First-principles data

Compound, Space group, Case, Method, Remark, E_vac − E_CBM [eV], experiment
MoSSe, P6₃mc, "sheet, 2 layers thick", optB88-vdW, doubtful, 3.86, -
4H-cadmium iodide, -, "sheet, 1L", r²SCAN+D3(BJ), -, 3.74, -
ZnCdTe₂, I4̄2d, "(110) surface plane, d_slab = 6.7 Å", PBE0@PBE, -, 3.08, -
PtPBr, P3m1, "sheet, 2 layers thick", PBE+D3(BJ), doubtful, 4.36, -
GeSiO₄, C2/m, "(100) surface plane, d_slab = 13.1 Å", PBEsol+D3(BJ), -, 5.99, -
tetragonal scheelite bismuth vanadate, -, "(001) surface plane, d_slab = 5.8 Å", r²SCAN, -, 4.60, -
baddeleyite-type titanium dioxide, P2₁/c, "(100) surface plane, d_slab = 9.4 Å", r²SCAN, -, 5.20, "TiO2 (rutile, P42/mnm): electron affinity = 4 eV"
Ga₃Al₂P₂As₃, Imm2, "(100) surface plane, d_slab = 6.0 Å", PBE, -, 4.89, -
Zn₂SeS, Pmn2₁, "(100) surface plane, d_slab = 3.9 Å", PBE, -, 2.73, -
2H-aluminum nitride, -, "(101̄0) surface plane, d_slab = 5.4 Å", RPBE, -, 2.94, "AlN (wurtzite, P63mc): electron affinity = 1.9 eV (298 K)"
SnPb₂Mg₃Se₆, C2/m, "(010) surface plane, d_slab = 6.2 Å", r²SCAN, -, 3.94, -
2H-molybdenum ditelluride, -, "sheet, 3 layers thick", vdW-DF-cx, -, 4.01, "MoTe2 (P63/mmc): electron affinity = 4.14 eV (film, 5.6 nm, UPS valence edge combined with the Tauc gap)"
Na₂Mg₂SbAs, Pmma, "(110) surface plane, d_slab = 9.0 Å", r²SCAN, -, 2.84, -
β-Ga2O3, C2/m, "(001) surface, 22.6 Å film", r²SCAN+D3(BJ), -, 5.32, Ga2O3 (C2/m): electron affinity = 4 eV (approximate)
yttrium niobate, P2/c, "(001) surface plane, d_slab = 7.9 Å", LDA, -, 3.79, -
hexagonal-diamond germanium, P6₃/mmc, "(0001) surface plane, slab thickness 13.4 Å, H-passivated", rSCAN, -, 4.27, -
tetragonal BiOCl, P4/nmm, "sheet, 2 layers", PBE+D3(BJ), -, 4.78, -
CdZnO2, -, "(11-20) film, about 8 Å thick (on the ordered crystal's own axes)", HSE06@PBE, -, 4.94, -
TeSeO6, C2, "sheet, 1 layer", r²SCAN+D3(BJ), -, 6.38, -
α-arsenic telluride, C2/m, "(100) surface plane, d_slab = 20.9 Å", PBE, -, 4.30, -
potassium trisulfide, Cmc2₁, "(100) surface plane, d_slab = 7.1 Å", PBEsol, -, 2.99, -
Sb2Te3, R-3m, "sheet, 2 layers", PBE+D3(BJ), -, 4.25, -
In2GaAlN4, Cm, "(010) surface, 5.0 Å film", HSE06@PBE, -, 4.41, -
Li₂Bi₂Se₃S, Imm2, "(100) surface plane, d_slab = 11.2 Å", RPBE, -, 3.83, -
Zr2Se3S3, Pm, "sheet, 1 layer", PBE0@PBE, "doubtful: the step to a band edge, which was taken from another method's bands, may not hold here", 3.94, -
CdSe, -, "(10-10) film, about 11 Å thick", r²SCAN, -, 4.22, -
hafnium oxide, Pca2₁, "(100) surface plane, d_slab = 7.8 Å", PBEsol, -, 3.28, HfO2 (phase not stated): electron affinity = 2.7 eV
WSSe, Cm, "sheet, 2 layers thick", optB88-vdW, doubtful, 3.98, -
B₃As₂Sb, Imm2, "(100) surface plane, d_slab = 6.9 Å", PBE, -, 4.59, -
zinc-blende aluminum phosphide, -, "(110) surface plane, d_slab = 5.8 Å", r²SCAN, -, 5.17, -
zinc tin nitride, R3m, "(112̄0) surface plane, d_slab = 6.8 Å", PBE, -, 4.94, -
Hf₂SSe₂Te, Pm, "sheet, 2 layers thick", r²SCAN+D3(BJ), -, 4.86, -